{"compound": "ordered Hf0.5Zr0.5O2", "space_group": "Pmmn", "method": "GGA-PBE", "remark": "doubtful: it includes the strain energy of another functional's geometry", "formation energy [eV/atom]": -3.46}
{"compound": "Al2AsBi", "space_group": "P3m1", "method": "GGA-PBE", "remark": "doubtful: it includes the strain energy of another functional's geometry", "formation energy [eV/atom]": -0.13}
{"compound": "GaAlB2N4", "space_group": "P3m1", "method": "PET-MAD-S 1.6 (machine-learned potential)", "formation energy [eV/atom]": -0.85}
{"compound": "V3Bi2", "space_group": "R-3m", "method": "PET-MAD-S 1.6 (machine-learned potential)", "formation energy [eV/atom]": 0.12}
{"compound": "Zn2AsBr", "space_group": "R3m", "system": "2D sheet, number of layers: 1", "method": "PBE+D3(BJ)", "formation energy [eV/atom]": -0.28}
{"compound": "Cd6Te3SSe2", "space_group": "Cm", "method": "PBE+D3(BJ)", "formation energy [eV/atom]": -0.46}
{"compound": "NbVMoO8", "space_group": "Cm", "method": "GGA-PBEsol", "formation energy [eV/atom]": -2.34}
{"compound": "TlGaSeTe", "space_group": "R3m", "system": "sheet, 1 layer", "method": "PET-MAD-S 1.6 (machine-learned potential)", "remark": "doubtful: it includes the strain energy of another functional's geometry", "formation energy [eV/atom]": -0.30}
{"compound": "SnMoS4", "space_group": "P-6m2", "method": "rVV10", "formation energy [eV/atom]": -0.49}
{"compound": "CdPbO2", "space_group": "P21/m", "method": "MACE-MPA-0 (machine-learned potential)", "remark": "doubtful: it relaxed to a cell whose proportions differ from the given one's by over 8%", "formation energy [eV/atom]": -1.07}
{"compound": "Ag3CuI4", "space_group": "P-43m", "method": "PBE+D3", "formation energy [eV/atom]": -0.38}
{"compound": "As2SSe2", "space_group": "Cm", "system": "sheet, 1 layer", "method": "MACE-MPA-0+D3(BJ) (machine-learned potential)", "formation energy [eV/atom]": -0.07}
{"compound": "In2AlN3", "space_group": "Cm", "method": "PET-OMat-S (machine-learned potential)", "formation energy [eV/atom]": -0.42}
{"compound": "BiSbS3", "space_group": "R3m", "method": "PBE+D3(BJ)", "formation energy [eV/atom]": -0.41}
{"compound": "Ta2W2C3N", "space_group": "Fmm2", "method": "rSCAN", "remark": "doubtful: it includes the strain energy of another functional's geometry", "formation energy [eV/atom]": -0.52}
{"compound": "Al5InSe4S2", "system": "sheet", "method": "GGA-PBE", "formation energy [eV/atom]": -0.72}
{"compound": "Si4GeCSn2", "space_group": "Cm", "method": "MS2", "remark": "doubtful: it includes the strain energy of another functional's geometry", "formation energy [eV/atom]": 0.32}
{"compound": "InAlBN3", "space_group": "Cm", "method": "WC", "remark": "doubtful: it includes the strain energy of another functional's geometry", "formation energy [eV/atom]": -0.59}
{"compound": "CaMgTi4O8", "space_group": "Amm2", "method": "GGA-PBE", "formation energy [eV/atom]": -2.87}
{"compound": "SnCuO2", "space_group": "P4mm", "method": "r2SCAN+rVV10", "remark": "doubtful: it relaxed to a cell whose proportions differ from the given one's by over 8%", "formation energy [eV/atom]": -0.96}
{"compound": "ordered HgS0.2Se0.8", "space_group": "R3m", "method": "PET-MAD-S 1.6 (machine-learned potential)", "formation energy [eV/atom]": -0.25}
{"compound": "rutile SnO2", "space_group": "P42/mnm", "lab value": "formation enthalpy -137.8 kcal/mol, or -1.992 eV/atom (crystalline)", "method": "r2SCAN meta-GGA", "remark": "doubtful: it includes the strain energy of another functional's geometry", "formation energy [eV/atom]": -1.89}
{"compound": "In2Al8P5Sb2As3", "space_group": "Cm", "method": "GGA-PBEsol", "formation energy [eV/atom]": -0.35}
{"compound": "Pb4SnSeTe2S2", "space_group": "Imm2", "method": "PET-MAD-S 1.6 (machine-learned potential)", "formation energy [eV/atom]": -0.53}
{"compound": "pyrite-type PdSb2", "method": "GGA-PBEsol", "remark": "doubtful: it includes the strain energy of another functional's geometry", "formation energy [eV/atom]": -0.30}
{"compound": "Fe2Ni2AsP", "space_group": "R-3m", "method": "PET-OMat-S (machine-learned potential)", "formation energy [eV/atom]": -0.27}
{"compound": "MoTe2", "space_group": "P21/m", "lab value": "formation enthalpy -84 kJ/mol (powder, 298.15 K, quoted from O'Hare and Hope)", "method": "DFT-LDA", "remark": "doubtful: it includes the strain energy of another functional's geometry", "formation energy [eV/atom]": -0.28}
{"compound": "Ce2Al2GeSi", "space_group": "Imm2", "method": "PET-OMat-S (machine-learned potential)", "formation energy [eV/atom]": -0.59}
{"compound": "AgCuI2", "space_group": "P21/m", "system": "2D sheet, number of layers: 1", "method": "revPBE+D3", "formation energy [eV/atom]": -0.22}
{"compound": "ZrTi3S5O3", "space_group": "Amm2", "method": "r2SCAN+rVV10", "remark": "doubtful: it includes the strain energy of another functional's geometry", "formation energy [eV/atom]": -2.10}
{"compound": "GeSiCSn", "space_group": "P3m1", "method": "r2SCAN meta-GGA", "remark": "doubtful: it includes the strain energy of another functional's geometry", "formation energy [eV/atom]": 0.36}
{"compound": "FeSe", "space_group": "P4/nmm", "system": "2D sheet, number of layers: 1", "method": "r2SCAN meta-GGA", "remark": "doubtful: it includes the strain energy of another functional's geometry", "formation energy [eV/atom]": -0.03}